First-principles data

r2SCAN gives the (120) surface of Ba2MoO5 in Pna21 (remark: perhaps lowered by a distortion) a specific surface energy of 0.59 J m⁻².
r2SCAN gives a (010)-oriented surface of ReRuOsB6 in Ama2 a specific surface energy of 2.80 J m⁻².
PBE0 predicts that lutetium oxide in C2/m has a V/N of 14.1 Å³ per atom. In the lab, Lu2O3 (I213) shows a volume of 13.94 Å³/atom (diffraction).
HSEsol predicts that ZnSi2PN5 in Cmc21 has a calculated band gap of 4.14 eV.
r2SCAN+rVV10 predicts that CdAlSbTe in R3m has a magnetic moment per atom of 0.00 μB/atom.
r2SCAN+U predicts that LaBiAl2Mo2O12 in Pc has a V/N of 11.8 Å³ per atom.
Boltzmann equation in r2SCAN predicts that MgAs2O6 in P-31m (temperature: 300) has an average κ_L at 300 K (BTE, r2SCAN) of 19.61 W/m·K, a lattice thermal conductivity along the least conductive direction at 300 K (BTE, r2SCAN) of 9.38 W/m·K, a max-to-min anisotropy ratio of the phonon thermal conductivity at 300 K from r²SCAN BTE calculations of 2.64, a mean relative phonon linewidth at 300 K (BTE, r2SCAN) of 0.89 % and a wave-like tunneling fraction of the lattice thermal conductivity at 300 K from the Boltzmann transport equation with r2SCAN of 1.45 %.
r2SCAN gives TaBO4 in I41/amd (temperature: 300) a c-axis lattice thermal conductivity at 300 K from the Boltzmann transport equation with r2SCAN of 51.78 W/m·K.
LDA predicts that Zr4Ti5As2 in Pbam has a crystallographic density D_x of 6.46 g/cc, an energy relative to the most stable decomposition products of 48 meV/atom and a density of states at the Fermi level of 1.20 per eV per atom.
r2SCAN predicts that LaNbO4 in Cmc21 has a crystallographic density D_x of 5.98 g/cc, an energy relative to the most stable decomposition products of 33 meV/atom and a cohesive energy of 7.01 eV atom⁻¹. Experimentally, LaNbO4 (monoclinic, C2/c) has a density of 5.906 g/cm³ (powder, X-ray density, XRD unit cell).
r2SCAN gives SrLaTiTaO4N2 in P1 a V/N of 12.7 Å³ per atom.
r2SCAN predicts that CsBaBi in P4/nmm has an optical dielectric constant calculated with r2SCAN of 6.26.